Task: estimate the r2SCAN result for Au1 Ba1 Cd1 Ge2 (space group #119).
Answer: D(E) averaged from about 0.2 eV below to about 0.2 eV above EF 0.259 states/eV per atom, direction-averaged ωp 4.529 eV, ħω_p,ab 4.529 eV, c-axis unscreened plasma energy 4.528 eV, ρ × λ (directional average) 20.17 10⁻¹⁶ Ω m² and ρλ perpendicular to the c-axis 20.12 10⁻¹⁶ Ω m²

Task: estimate the HISS result for Ga1 Hf2 Sb3 (space group #115) (external pressure of 4.5 GPa).
Answer: D(E) averaged from about 0.2 eV below to about 0.2 eV above EF 0.253 states/eV per atom

Task: estimate the r2SCAN result for HfZrB4 (space group Pmmm).
Answer: D(E) averaged from about 0.2 eV below to about 0.2 eV above EF 0.090 states/eV per atom, direction-averaged ωp 4.661 eV and ρ × λ (directional average) 22.36 10⁻¹⁶ Ω m²

Task: estimate the optPBE-vdW result for Hf3Pd (space group P4/mmm).
Answer: D(E) averaged from about 0.2 eV below to about 0.2 eV above EF 0.929 states/eV per atom and avg. Fermi velocity vF 3.111 10⁵ m/s

Q: What does r2SCAN give for Au2 Cu1 Pt3 (space group #164) (-1% axial strain in the [1-100] direction)?
A: The D(E) averaged from about 0.2 eV below to about 0.2 eV above EF is 0.486 states/eV per atom, the strain energy per atom is 1.066 meV per atom and the uniaxial normal stress (compression negative) is -2.239 GPa.

Task: estimate the LDA result for Sn2GeSi (space group P3m1) (+1.5% biaxial strain in the (11-20) plane, other dimensions held).
Answer: D(E) averaged from about 0.2 eV below to about 0.2 eV above EF 0.254 states/eV per atom and avg. Fermi velocity vF 4.425 10⁵ m/s

Task: estimate the r2SCAN result for Ba2 Ga1 Rh2 (space group #166).
Answer: D(E) averaged from about 0.2 eV below to about 0.2 eV above EF 0.553 states/eV per atom

Task: estimate the SOGGA result for HfPtNiZn (space group F-43m).
Answer: D(E) averaged from about 0.2 eV below to about 0.2 eV above EF 0.559 states/eV per atom and avg. Fermi velocity vF 5.249 10⁵ m/s

Task: estimate the SCAN+rVV10 result for Mo1 S6 V2 (space group #148) (+2.4% axial strain in the [11-20] direction).
Answer: D(E) averaged from about 0.2 eV below to about 0.2 eV above EF 0.598 states/eV per atom, strain energy per atom 4.536 meV per atom and uniaxial normal stress (compression negative) 3.614 GPa

Q: What does r2SCAN+D3(BJ) give for Al1 Zr1 (space group #123)?
A: The D(E) averaged from about 0.2 eV below to about 0.2 eV above EF is 0.677 states/eV per atom, the avg. Fermi velocity vF is 5.318 10⁵ m/s, the direction-averaged ωp is 5.498 eV, the ħω_p,ab is 5.849 eV, the c-axis unscreened plasma energy is 4.719 eV and the ρ × λ (directional average) is 9.741 10⁻¹⁶ Ω m².

Task: estimate the PBEsol result for Ge1 Mo1 Nb1 Si1 (space group #25).
Answer: D(E) averaged from about 0.2 eV below to about 0.2 eV above EF 0.529 states/eV per atom

Task: estimate the HSE06 result for WNb (space group Fd-3m).
Answer: D(E) averaged from about 0.2 eV below to about 0.2 eV above EF 0.650 states/eV per atom and avg. Fermi velocity vF 7.308 10⁵ m/s

Task: estimate the PBEsol result for Mn2AlB2 MAB phase (+3% (001) biaxial strain).
Answer: D(E) averaged from about 0.2 eV below to about 0.2 eV above EF 0.576 states/eV per atom, spin polarization ratio near the Fermi energy 11.64 %, largest local magnetic moment (spin contribution) 0.518 μ_B, strain energy per atom 25.08 meV per atom and mean in-plane normal stress in the tension-positive convention 13.90 GPa
Experiment gives unstrained Mn2AlB2 (Cmmm) an ordered moment of 0.71 μB (for Mn, 1.6 K, neutron powder diffraction).

Task: estimate the HSE06 result for Ti2W3 (space group R-3m) (+3% biaxial strain in the (0001) plane, other dimensions held).
Answer: D(E) averaged from about 0.2 eV below to about 0.2 eV above EF 0.864 states/eV per atom, strain energy per atom 43.40 meV per atom and mean in-plane normal stress in the tension-positive convention 13.62 GPa

Q: What does r2SCAN give for Si2GeSn (space group P3m1)?
A: The D(E) averaged from about 0.2 eV below to about 0.2 eV above EF is 0.072 states/eV per atom.

Q: What does HSE12s give for La3 O1 Y1 (space group #221) (external pressure of 0.5 GPa)?
A: The D(E) averaged from about 0.2 eV below to about 0.2 eV above EF is 0.753 states/eV per atom.

Q: What does PBEsol give for ordered Sn0.25Si0.25Ge0.5 (space group #160) (+1.5% (0001) biaxial strain)?
A: The D(E) averaged from about 0.2 eV below to about 0.2 eV above EF is 0.055 states/eV per atom, the strain energy per atom is 4.545 meV per atom and the mean in-plane normal stress in the tension-positive convention is 2.032 GPa.

Q: What does AM05 give for TiAl3-type TaPd3?
A: The D(E) averaged from about 0.2 eV below to about 0.2 eV above EF is 0.353 states/eV per atom and the avg. Fermi velocity vF is 5.331 10⁵ m/s.

Task: estimate the PBEsol result for Ag1 Co1 P1 (space group #216).
Answer: D(E) averaged from about 0.2 eV below to about 0.2 eV above EF 0.943 states/eV per atom, avg. Fermi velocity vF 3.916 10⁵ m/s, spin polarization ratio near the Fermi energy -3.70 %, G_VRH 27.73 GPa, modulus of elasticity (Hill average) 78.38 GPa and second-order elastic constant C11 201.8 GPa

Task: estimate the optB88-vdW result for Cu1 Ir1 Ni1 (space group #156) (in the CoNiCu lattice).
Answer: D(E) averaged from about 0.2 eV below to about 0.2 eV above EF 1.114 states/eV per atom, avg. Fermi velocity vF 2.958 10⁵ m/s, spin polarization ratio near the Fermi energy -13.35 % and largest local magnetic moment (spin contribution) 0.389 μ_B

Task: estimate the TM result for Ir3 Ru1 (space group #47).
Answer: D(E) averaged from about 0.2 eV below to about 0.2 eV above EF 0.868 states/eV per atom and avg. Fermi velocity vF 5.942 10⁵ m/s

Task: estimate the r2SCAN result for Co2 Y1 Zn3 (space group #65).
Answer: D(E) averaged from about 0.2 eV below to about 0.2 eV above EF 0.481 states/eV per atom, spin polarization ratio near the Fermi energy -2.67 % and largest local magnetic moment (spin contribution) 1.555 μ_B

Task: estimate the r2SCAN result for C3 Hf2 Ti1 (space group #139) (in the Hf2ZrC3 lattice).
Answer: D(E) averaged from about 0.2 eV below to about 0.2 eV above EF 0.128 states/eV per atom, direction-averaged ωp 3.396 eV, ħω_p,ab 3.340 eV, c-axis unscreened plasma energy 3.504 eV, ρ × λ (directional average) 28.15 10⁻¹⁶ Ω m² and ρλ perpendicular to the c-axis 29.25 10⁻¹⁶ Ω m²

Q: What does LDA give for Pt1 S1 Sn1 Te3 (space group #156)?
A: The D(E) averaged from about 0.2 eV below to about 0.2 eV above EF is 0.514 states/eV per atom.